Compound  Space group  System  Method  Remark  Result  experiment
lithium azide (LiN3)  -  (010) surface, 6.6 Å thin film  TASK  -  calculated Eg (direct) 5.530 eV  -
Al2 Cu1 Pt2  P4/mbm  -  r2SCAN+rVV10  -  DOS near EF (about ±0.4 eV) 0.225 states/eV per atom  -
rock salt indium(III) arsenide  Fm-3m  Si(In) center, 12.5% Si doping  HSE06  -  DOS near EF (about ±0.4 eV) 0.390 states/eV per atom  -
Ba1 Ga1 Pd2 (10-10)  P63/mmc  7.6 Å thin film  HISS  doubtful: it includes the strain energy of another functional's geometry  specific surface energy 0.97 J/m²  -
nickel(III) fluoride (11-20)  R-3  7.2 Å thin film  PBEsol  -  average nearest-neighbor distance 1.797 Å; z_max − z_min of the slab's atomic positions 6.945 Å; closest atom–atom distance 1.721 Å  -
Li2NbF6  C2/m  -  PET-MAD-S 1.6 (machine-learned potential)  -  atomic volume 10.6 Å³/atom  Li2NbF6 (P-31m): volume = 10.95 Å³/atom (diffraction)
Ca1 Zn1 (110)  Pm-3m  15.3 Å thin film  PBEsol  -  work function 3.14 eV  -
Ca2 Hf3 O8 (110)  C2/m  16.4 Å thin film  N12  -  E_vac − E_CBM 1.90 eV  -
Au1 Ru4 Sc5  P4/mmm  -  LDA  -  DOS near EF (about ±0.2 eV) 0.586 states/eV per atom  -
Ir3 La1 Ni2  P6/mmm  V(La)⁰ center, relative to the pure elements, supercell of 36 atoms  BEEF-vdW  doubtful: it includes the strain energy of another functional's geometry  defect formation enthalpy ΔHf 5.97 eV  -
La1 Mg2 Pd2  I4/mmm  -  rVV10  doubtful: it includes the strain energy of another functional's geometry  ΔHf -0.66 eV per atom  -
Al1 Pt5 (10-10)  P-62m  8.3 Å thin film  r2SCAN  -  specific surface energy 2.01 J/m²  -
TiPt5  Cmmm  (100) surface, 7.7 Å film  HISS  doubtful: it includes the strain energy of another functional's geometry  specific surface energy 2.41 J/m²  -
Ni4 P4 Sc3  C2/m  -  LDA  -  DOS near EF (about ±0.4 eV) 0.385 states/eV per atom  -
AuCuIn  I4/mmm  (001) surface, 6.8 Å film  rMS-RPBEl  doubtful: it includes the strain energy of another functional's geometry  specific surface energy 0.67 J/m²  -
Mo1 W5 (110)  C2/m  9.0 Å thin film  r2SCAN  -  calculated Eg 0.00 eV  -
Au1 Pt5  P4/mmm  Ni(Pt) center (site 3 of 3), 20% Ni doping  PBEsol  doubtful  total spin magnetic moment of the cell 1.398 μB  -
Pd5Al6  C2/m  neutral Pd vacancy (site 1 of 3), 33-atom cell, Al-rich  vdW-DF-C09  doubtful: it includes the strain energy of another functional's geometry  defect formation enthalpy ΔHf 0.58 eV  -
chalcopyrite CuBSe2  -  -  r2SCAN  -  bulk modulus 98 GPa  -
Al1 Cl6 In1  C2  free-standing 2D crystal, 4-layer stack  HISS  -  calculated Eg (direct) 6.105 eV  -
Pb4SnSe5  C2/m  (100) surface, 12.4 Å film  r2SCAN  -  ionization potential 4.71 eV  -
Ca1 O4 Sn1 Sr1  Cmcm  -  PBEsol0  doubtful: it includes the strain energy of another functional's geometry  enthalpy of mixing ΔH_mix from the I4/mmm end members Sr2SnO4 and Ca2SnO4 9.796 meV atom⁻¹  -
Ag7 Au2  P-62m  Zn(Ag) center (11-fold site), 1/21 substitution  PET-OMat-S (machine-learned potential)  -  substitution energy E_sub -0.27 eV  -
Ge2 Ni1 Ru1 Ti2 (100)  Pmn21  5.7 Å thin film  PBEsol  doubtful: the cells may differ in a second way, such as a distortion that only some of them made, so their differences needn't come from the stated change  specific surface energy 2.25 J/m²  -
Al5 Ti1  C2/m  Ge(Al) center (site 1 of 3), 1/30 substitution  HSE06  -  substitution energy E_sub 0.16 eV  -
Fe7Ni3  C2/m  (100) surface, 12.6 Å film  PBEsol  -  specific surface energy 2.75 J/m²  -
Sr2CaSbBr3  P4/mmm  neutral Sr-on-Ca antisite, 28-atom cell, from the pure elements  MACE-MPA-0 (machine-learned potential)  -  defect formation enthalpy ΔHf -0.23 eV  -
TiCrC2  P63/mmc  neutral C vacancy, 32-atom cell  r2SCAN  -  DOS near EF (about ±0.4 eV) 0.361 states/eV per atom  -
Hg1 Se2 Zn1 (100)  Pna21  10.7 Å thin film  r2SCAN  -  calculated Eg (direct) 1.197 eV  -
In1 Pd1  Pm-3m  Pt(Pd) center, 1/16 substitution  r2SCAN  -  substitution energy E_sub 0.12 eV  -
S3 Sr2 Y1  P-3m1  V(Y)⁰ center, relative to the pure elements, supercell of 24 atoms  SOGGA  doubtful: it includes the strain energy of another functional's geometry  defect formation enthalpy ΔHf 2.44 eV  -
alpha-dirubidium telluride (010)  Pnma  5.5 Å thin film  HSE06  -  average nearest-neighbor distance 3.475 Å; z_max − z_min of the slab's atomic positions 3.345 Å; closest atom–atom distance 3.469 Å  -